{"formula": "BiAs3Se6", "sg": "P2_1/m", "case": "+1.5% biaxial strain parallel to (001)", "xc": "B3LYP", "calculated band-gap energy [eV]": 1.48}
{"formula": "xenon tetrafluoride (XeF4)", "sg": "I4/m", "case": "at 4 gigapascals", "xc": "HSE06+D3(BJ)", "calculated band-gap energy [eV]": 4.90}
{"formula": "HfTaSnSe6", "sg": "Cm", "case": "at 3 gigapascals", "xc": "HSE06+D3(BJ)", "calculated band-gap energy [eV]": 0.00}
{"formula": "GaAlBSb3", "sg": "Cm", "xc": "MS0", "calculated band-gap energy [eV]": 0.37}
{"formula": "Pb5Sn3", "sg": "P4/mmm", "xc": "AM05", "calculated band-gap energy [eV]": 0.00}
{"formula": "Na3NbO8", "sg": "I-42m", "xc": "evGW@r²SCAN", "calculated band-gap energy [eV]": 7.14}
{"formula": "NdAlSi2", "sg": "P-3m1", "case": "+1.6% biaxial strain parallel to (0001)", "xc": "HSE06", "calculated band-gap energy [eV]": 0.00}
{"formula": "MeCN (C2H3N)", "sg": "P2_1/c", "case": "at 3 gigapascals", "xc": "HSE06+D3(BJ)", "calculated band-gap energy [eV]": 7.86}
{"formula": "PZT 50/50 (Pb2ZrTiO6)", "sg": "P4/mmm", "xc": "DD-RSH-CAM", "calculated band-gap energy [eV]": 3.43}
{"formula": "In3Te", "sg": "Imm2", "xc": "HSE06", "calculated band-gap energy [eV]": 0.00}
{"formula": "rhombohedral barium bismuthate", "sg": "R-3", "xc": "HSE06", "calculated band-gap energy [eV]": 0.98}
{"formula": "MgZn3Hg2Te6", "sg": "C2", "case": "+1.6% biaxial strain parallel to (001)", "xc": "GLLB-SC", "calculated band-gap energy [eV]": 1.08}
{"formula": "RbZnBi", "sg": "P4/nmm", "case": "at the lattice parameters of KZnBi", "xc": "r2SCAN", "calculated band-gap energy [eV]": 0.00}
{"formula": "AgAlSiTe4", "sg": "I-4", "case": "+2.4% uniaxial strain along [001], other dimensions held", "xc": "HSE06", "calculated band-gap energy [eV]": 2.04}
{"formula": "ZrSPo", "sg": "Pnma", "xc": "HSEsol", "calculated band-gap energy [eV]": 0.00}
{"formula": "Zn2PN3", "sg": "Cmc2_1", "case": "+1.2% axial strain in the [100] direction", "xc": "DD-r²SCANH", "calculated band-gap energy [eV]": 4.63, "experimental value": "unstrained Zn2PN3 (Cmc21): band gap 4.2 eV (powder, N K-edge X-ray emission and absorption spectroscopy)"}
{"formula": "Zr5Au3", "sg": "P4/mmm", "xc": "PBEsol+SOC", "calculated band-gap energy [eV]": 0.00}
{"formula": "BaSrLaNbO6", "sg": "Cm", "xc": "evGW0@r²SCAN", "calculated band-gap energy [eV]": 5.11}
{"formula": "tungsten diboride (WB2)", "sg": "R-3m", "xc": "optB86b-vdW", "calculated band-gap energy [eV]": 0.00, "experimental value": "WB2 (P63/mmc): band gap 0 eV (metallic, no gap)"}
{"formula": "AuTaBr6", "sg": "R-3", "case": "at 2 gigapascals", "xc": "RS-DDH", "calculated band-gap energy [eV]": 1.47}
{"formula": "Ag2TeBr6", "sg": "R-3", "xc": "HSE06+D3(BJ)", "calculated band-gap energy [eV]": 2.93}
{"formula": "HCoOCl", "sg": "P6_3mc", "case": "↑↓↑↓ spin order", "xc": "HSE06", "calculated band-gap energy [eV]": 3.82}
{"formula": "MnCoGe", "sg": "P6_3/mmc", "xc": "PBEsol+DMFT", "calculated band-gap energy [eV]": 0.00}
{"formula": "C9H9NO2", "sg": "P-1", "xc": "HSE06+D3", "calculated band-gap energy [eV]": 4.08}